{"formula": "MnP-type PdSi", "case": "ε_biax = -2% in the (001) plane", "xc": "PET-OMAD-S (machine-learned potential)", "remark": "without LO-TO splitting", "highest zone-center phonon [cm⁻¹]": 386}
{"formula": "monoclinic Cs1 I6 Li4 Rb1", "sg": "C2/m", "xc": "PET-MAD-S 1.6 (machine-learned potential)", "remark": "without LO-TO splitting", "highest zone-center phonon [cm⁻¹]": 294}
{"formula": "orthorhombic Ba1 Bi1 Ca1 Si1", "sg": "Pmmm", "xc": "r2SCAN meta-GGA", "remark": "without LO-TO splitting", "highest zone-center phonon [cm⁻¹]": 171}
{"formula": "CaLaNS", "sg": "R3m", "xc": "DFT (PBEsol)", "remark": "without LO-TO splitting", "highest zone-center phonon [cm⁻¹]": 392}
{"formula": "tetragonal Nb1 Ni1 Pd1 Ta1", "sg": "P4mm", "xc": "PET-OMat-S (machine-learned potential)", "remark": "without LO-TO splitting", "highest zone-center phonon [cm⁻¹]": 217}
{"formula": "B1 GaN", "case": "ε_biax = -3% in the (111) plane", "xc": "r2SCAN meta-GGA", "remark": "without LO-TO splitting", "highest zone-center phonon [cm⁻¹]": 322, "measured": "unstrained GaN (F-43m): highest zone-centre phonon = 552 cm⁻¹"}
{"formula": "famatinite (Cu3SbS4)", "xc": "r2SCAN meta-GGA", "remark": "without LO-TO splitting", "highest zone-center phonon [cm⁻¹]": 317, "measured": "Cu3SbS4 (I-42m): highest zone-centre phonon = 340 cm⁻¹ (nanostructure, micro-Raman)"}
{"formula": "monoclinic In2 N4 Si1 Zn1", "sg": "Pm", "xc": "r2SCAN meta-GGA", "remark": "without LO-TO splitting", "highest zone-center phonon [cm⁻¹]": 810}
{"formula": "tetragonal Cu2 Sc3 Zn1", "sg": "P4/mmm", "case": "+1% [110] uniaxial strain", "xc": "HSE06 hybrid DFT", "remark": "without LO-TO splitting", "highest zone-center phonon [cm⁻¹]": 239}
{"formula": "tetragonal La1 Sn2 Zn1", "sg": "P4/nmm", "xc": "SevenNet-0 (machine-learned potential)", "remark": "without LO-TO splitting", "highest zone-center phonon [cm⁻¹]": 150}
{"formula": "orthorhombic Au1 Ca1", "sg": "Cmcm", "xc": "PET-OMAD-S (machine-learned potential)", "remark": "without LO-TO splitting", "highest zone-center phonon [cm⁻¹]": 196}
{"formula": "trigonal F2 O6 P2 Ti1", "sg": "P-3m1", "xc": "HSE06+D3", "remark": "without LO-TO splitting", "highest zone-center phonon [cm⁻¹]": 1187}
{"formula": "trigonal Si1 Ta2", "sg": "P-3m1", "xc": "HISS", "remark": "without LO-TO splitting", "highest zone-center phonon [cm⁻¹]": 454}
{"formula": "rhombohedral S2 Ta1", "sg": "R-3m", "xc": "HSE06+D3(BJ)", "remark": "without LO-TO splitting", "highest zone-center phonon [cm⁻¹]": 404, "measured": "S2 Ta1 (2H, P63/mmc): highest zone-centre phonon = 404 cm⁻¹ (single crystal, 300 K, Raman spectroscopy)"}
{"formula": "Pb6S3SeTe2", "sg": "C2/m", "case": "+5.4% shear strain between [010] and [100]", "xc": "r2SCAN meta-GGA", "remark": "without LO-TO splitting", "highest zone-center phonon [cm⁻¹]": 199}
{"formula": "cubic C2 N4 Si1", "sg": "Pn-3m", "case": "pressurized to 4 GPa", "xc": "DFT (PBEsol)", "remark": "without LO-TO splitting", "highest zone-center phonon [cm⁻¹]": 2497}